First-principles data

r2SCANh gives PtGeP2 in Pbcn, orthorhombic a theoretical band gap of 0.8 eV. r2SCAN+rVV10 gives Sc2SbTe in Pmma, orthorhombic a volume of 26 Å³ per atom. r2SCAN gives KTlGa2Te3 in P2/m, monoclinic an electronic permittivity by r2SCAN of 8.45. phonons at Γ and the response to a field (r2SCAN+rVV10) predicts that BaTlBi in P3m1 (temperature: 300, bands: hse06, carriers: holes, doping: 19) has a static permittivity, as AMSET was given it of 27.0 and a polar phonon's effective energy of 12 meV. an independent-particle absorption spectrum (r2SCAN+rVV10, shifted to HSE06's gap) predicts that Cu2CdGeTe4 in I-42m has a theoretical height of the onset of absorption above the band gap of 0.08 eV, a birefringence at 589 nm of 0.187 and a refractive index at 589 nm of 2.97. r2SCAN predicts that RbSb2 in C2/m, monoclinic has a net magnetic moment of 0.0 μB per atom. TASK predicts that YSbSe3 in Pnma, orthorhombic has a theoretical band gap of 1.4 eV. PBEsol gives Sb2O(SO4)2 in C2 a density of 4.08 g/cm³ and an energy above competing phases of 16 meV/atom. DD-RSH-CAM with spin-orbit coupling predicts that Cu2BeSiSe4 in I-4, tetragonal has a theoretical band gap of 2.8 eV. r2SCAN predicts that Na5Ba2Te2 in P4/nmm, tetragonal has a volume of 44 Å³ per atom. As measured, BaAl2O4 (P6322) has a volume of 14.88 Å³/atom (diffraction). r2SCAN gives BaAl2O4 in P1 a volume of 15 Å³ per atom. the Bethe-Salpeter equation (on r2SCAN's bands) predicts that KCuS in Cmcm has a binding energy of the lowest singlet exciton by the Bethe-Salpeter equation of 0.713 eV, a height of the first bright exciton above the lowest singlet of 0.000 meV, a separation of the lowest singlet from the first that isn't dark of 0.000 meV, a total oscillator strength of the first bright exciton of 3.28 per nm³, a best-polarised oscillator strength of the first bright exciton of 9.8 per nm³ and a height of the lowest singlet exciton above the lowest triplet of 82.8 meV. r2SCAN gives Sc2NbB5 in Pmma a volume of 10 Å³ per atom. r2SCAN+U predicts that Mg2Zn3Ti5O15 in R-3 has a net magnetic moment of 0.0 μB per atom. r2SCAN predicts that IrB in F-43m, cubic has a volume of 13 Å³ per atom. r2SCAN+U predicts that MoO(OH) in R3m, rhombohedral has a bulk modulus of 110 GPa. r2SCAN predicts that SrRu2O6 in P-31m, trigonal has a net magnetic moment of 0.0 μB per atom. In experiments on LiAlSi2O6 (C2/c), the volume is 9.71 Å³/atom (54 K, diffraction). r2SCAN gives LiAlSi2O6 in C2/c, monoclinic a volume of 10 Å³ per atom. r2SCAN gives LiY2Mg2AlB12 in Pmm2, orthorhombic a shear modulus of 145 GPa and a Young's modulus of 336 GPa. rev-vdW-DF2 predicts that Y4C12P3 in P-3m1, trigonal has a net magnetic moment of 0.0 μB per atom. r2SCAN0 predicts that ScSe2 in C2/m, monoclinic has a theoretical band gap of 1.8 eV. r2SCAN gives MgZrRhTl in F-43m, cubic a shear modulus of 35 GPa and a Young's modulus of 96 GPa. Boltzmann equation in r2SCAN predicts that GdLu3O6 in Ibca, orthorhombic (remark: without scattering by spins) has a ratio of the best direction's lattice thermal conductivity to the worst's at 300 K by the Boltzmann equation in r2SCAN of 1.07, a lattice thermal conductivity in r2SCAN at 300 K in the worst direction of 11.4 W/(m K) and a mean lattice thermal conductivity at 300 K by the Boltzmann equation in r2SCAN of 11.71 W/(m K). HSE06 predicts that GeB2O5 in C2, monoclinic has a theoretical least direct gap of 6.42 eV, a theoretical band gap with spin-orbit coupling of 6.35 eV, a density of 3.60 g/cm³ and an energy above competing phases of 58 meV/atom.